First-principles data

At the MS1 level, LaPdIn2Si [Imm2] shows a density of states within about 0.2 eV of the Fermi level of 0.243 states/eV per atom.
At the DD-r2SCANH level, Sr2CN2BrI [Cm, No. 8] (with the lattice vectors of Ba2CN2BrI) shows a theoretical smallest direct gap of 6.427 eV.
According to r2SCAN meta-GGA, Zn2GeSiN4 [I-4] (-3% biaxial strain in the (001) plane, other dimensions held) has a mean distance to the nearest neighbour of 1.802 Å, a shortest distance from Zn to its first shell of neighbours of 1.983 Å and a longest distance from Zn to its first shell of neighbours of 1.990 Å.
According to DFT-LDA, PtCu [Pm-3m] has a formation energy of -0.09 eV/atom.
According to DFT-LDA, RbY2TlTe4 [P-6m2, No. 187] has a theoretical band gap of 1.07 eV.
According to SCAN+rVV10, In2ScAsS3 [Cm, No. 8] (remark: doubtful) has a hole mass (harmonic mean over directions) of 0.637 m_e.
According to DFT-LDA, Ru2CuAl3 [Cmmm, No. 65] (at a pressure of 2.5 GPa) has a density of states within about 0.2 eV of the Fermi level of 0.319 states/eV per atom.
According to MACE-MPA-0 (machine-learned potential), La2NiCu [Amm2] (on the lattice of La2PdCu) (remark: without LO-TO splitting) has a highest zone-center phonon of 124 cm-1.
At the HSE06 hybrid DFT level, Cu3NbS3Se [R3m, No. 160] shows a theoretical band gap of 2.50 eV.
At the PET-MAD-S 1.6 (machine-learned potential) level, Ti6Ga2C [P4/mmm, No. 123] (-2% [001] uniaxial strain) shows a volume of 14.9 Å³/atom.
At the optPBE-vdW level, Mg2LuAg [F-43m, No. 216] shows a lowest optical phonon at the zone centre (negative if imaginary) of 91.73 cm⁻¹.
According to sX-LDA, ordered In0.6Al0.4As [Imm2, No. 44] (with the lattice vectors of In3Al2P5) has a theoretical smallest direct gap of 1.569 eV.
At the AM05 level, SrIn2I4 [C2/m] (at 4 GPa) shows a volume of 33.1 Å³/atom.
According to GAM, MgCd2ZnTe4 [R3m, No. 160] has a hole mass (harmonic mean over directions) of 0.217 m_e, a shear modulus (Hill average) of 13.97 GPa, a Young's modulus (Hill average) of 36.33 GPa, an elastic constant C11 of 50.97 GPa and an elastic constant C12 of 20.93 GPa.
According to HSE12s, Ti3Cu [Fm-3m] has a lowest optical phonon at the zone centre (negative if imaginary) of 137.6 cm⁻¹.
At the r2SCAN meta-GGA level, Cu3AsS4 [P-43m] (+1% uniaxial strain along [110]) (remark: without LO-TO splitting) shows a highest zone-center phonon of 324 cm-1.
At the TPSSh level, RbK2YI6 [R-3, No. 148] shows a volume of 52.0 Å³/atom.
At the MACE-MPA-0 (machine-learned potential) level, Ag3BiSe4 [C2/m, No. 12] shows a lowest optical phonon at the zone centre (negative if imaginary) of 36.75 cm⁻¹.
According to MS-PBEl, MoAlB4 [P6/mmm] has a density of states within about 0.2 eV of the Fermi level of 0.382 states/eV per atom.
At the GAM level, Cs2Rb3AgO2Te [Pmm2, No. 25] shows a bulk modulus of 18 GPa.
At the r2SCAN meta-GGA level, Cu2InAlO4 [P2/m, No. 10] shows a hole mass (harmonic mean over directions) of 1.181 m_e, a shear modulus (Hill average) of 58.57 GPa, a Young's modulus (Hill average) of 156.8 GPa, a Poisson's ratio (Hill average) of 0.338 and a longitudinal speed of sound in a polycrystal of 6.390 km/s.
At the rVV10 level, PdSnSe3 [C2/m, No. 12] shows a bulk modulus of 31 GPa.
According to TASK, Ba2LaRuO6 [R-3] (+2% uniaxial strain along [0001]) (remark: not the ground state) has a largest spin moment on one atom of 2.178 μB. In experiments on unstrained Ba2LaRuO6 (P-1), the ordered moment is 1.96 μB (powder, for Ru, neutron diffraction).
At the r2SCAN meta-GGA level, RbInPH [P63mc] (remark: without LO-TO splitting) shows a highest zone-center phonon of 1525 cm-1.
At the DFT (PBEsol) level, LuTaP2 [P63/mmc, No. 194] shows a lowest optical phonon at the zone centre (negative if imaginary) of 73.64 cm⁻¹.
According to DD-RSH-CAM, Cd5HgSTe5 [P3m1, No. 156] has a theoretical band gap of 1.05 eV.
At the DFT (PBEsol) level, ZrNbSn [I4/mmm, No. 139] shows a density of states within about 0.2 eV of the Fermi level of 0.562 states/eV per atom, a shear modulus (Hill average) of 44.85 GPa, a Young's modulus (Hill average) of 121.2 GPa, an elastic constant C11 of 160.9 GPa, an elastic constant C12 of 141.2 GPa and an elastic constant C13 of 95.52 GPa.
According to r2SCAN+rVV10, CrNi2PtN [P4/mmm] has a density of states within about 0.4 eV of the Fermi level of 0.817 states/eV per atom, a spin polarisation near the Fermi level of 6.99 % and a largest spin moment on one atom of 2.759 μB.
According to DFT (PBEsol), LaGa2Ge2 [P-3m1] has a volume of 22.2 Å³/atom.
According to HSE06 hybrid DFT, AgTl2AsS2 [I-4m2, No. 119] (at a pressure of 1 GPa) has a lowest optical phonon at the zone centre (negative if imaginary) of 27.35 cm⁻¹.
According to PET-OMat-S (machine-learned potential), MgCu2ZrTe4 [I-42m] has a shear modulus (Hill average) of 10.60 GPa, a Young's modulus (Hill average) of 29.47 GPa, an elastic constant C11 of 52.52 GPa, an elastic constant C12 of 40.16 GPa, an elastic constant C13 of 39.25 GPa and an elastic constant C33 of 58.59 GPa.
According to r2SCAN+rVV10, Mg2CdHgSe4 [I-4] has an electron effective mass of 0.16 m_e.